| crystal | symmetry | case | functional | calculated band gap [eV] | lab value |
|---|---|---|---|---|---|
| tetragonal NiPdZr2 | #123 | - | WC | 0.00 | - |
| monoclinic Nb2O5 | #11 | -1.2% uniaxial strain parallel to [100] | HSE06@PBE | 4.55 | unstrained Nb2O5 (phase not stated): band gap = 3.4 eV (approximate) |
| tetragonal Ag2KPS4 | #121 | P = 2 GPa | r2SCAN+D3(BJ) | 1.62 | Ag2KPS4 (I-42m) at ambient pressure: optical gap = 2.92 eV (at an unstated temperature, from a Tauc plot) |
| wurtzite SiGe | P63mc | - | PBEsol | 0.34 | Si0.5Ge0.5 (alloy, amorphous): optical gap = 1.43 eV (film, hydrogenated a-Si,Ge:H, about 50 at.% Ge, magnetron sputtered, Tauc plot) |
| tetragonal SrLi4Se2I2 | #123 | - | HSE06@PBE | 3.09 | - |
| trigonal ordered GaAs0.875P0.125 | #156 | ε_biax = -2.4% in the (0001) plane, all other strains zero | LDA | 0.77 | - |
| orthorhombic ordered Sn0.75Si0.25S2 | #47 | - | r2SCAN | 0.00 | - |
| hexagonal FeSb | #194 | ferromagnetic (10-10) planes stacked antiferromagnetically | r2SCAN | 0.00 | - |
| monoclinic Ga3PAs2 | #8 | -1% uniaxial strain parallel to [010] | PBE+D3 | 0.61 | - |
| monoclinic NiPt2IrSi4 | #6 | ε_biax = +3% in the (100) plane | LDA | 0.00 | - |
| hexagonal B4N3P | #187 | - | r2SCAN | 0.15 | - |
| rhombohedral ordered AlP0.5Sb0.5 | #160 | P = 2 GPa | HSE06@PBE | 1.01 | - |
| cubic SrRuO3 | Pm-3m | - | optB88-vdW | 0.00 | SrRuO3 (phase not stated): band gap = 0 eV (metallic, no gap) |
| orthorhombic CuCsI3 | #20 | - | PBE | 0.15 | - |
| trigonal ordered AgCl0.25I0.75 | #156 | [1-100]–[0001] shear strain: +4.5% | LDA | 0.82 | - |
| alpha-SnO | #129 | ε_biax = +2% in the (001) plane, all other strains zero | r2SCAN+rVV10 | 0.45 | unstrained SnO (P4/nmm): band gap = 0.7 eV (indirect, approximate) |
| hexagonal InN | - | - | HSE06 | 0.56 | band gap = 0.7 eV (approximate) |
| monoclinic ordered CdSe0.5Te0.5 | #8 | - | PBEsol | 0.41 | - |
| tetragonal ZrSiO4 | #141 | -0.75% uniaxial strain parallel to [001] | PBE0@PBE | 7.65 | unstrained ZrSiO4 (body-centred tetragonal, I41/amd): band gap = 6.5 eV (approximate) |
| demicheleite-(I) (BiSI) | Pnma | +3% uniaxial strain along [010], other dimensions held | PBEsol+D3(BJ) | 1.58 | unstrained BiSI (Pnma): band gap = 1.5 eV (powder, room-temperature diffuse reflectance) |
| fluorite CaF2 | - | ε_biax = +1% in the (111) plane, all other strains zero | HSE06@PBE | 9.70 | unstrained CaF2 (Fm-3m): band gap = 12.2 eV |
| Sn3Si5 | C2/c | -1.2% uniaxial strain along [100] | PBE0@PBE | 1.55 | - |
| trigonal VGaRb4F12 | #164 | +3% uniaxial strain parallel to [0001] | r2SCAN+D3(BJ) | 1.15 | - |
| monoclinic CuP2 | #14 | ε_biax = +1% in the (010) plane | HSE06 | 1.49 | unstrained CuP2 (P21/c): band gap = 1.55 eV (optical absorption edge at room temperature) |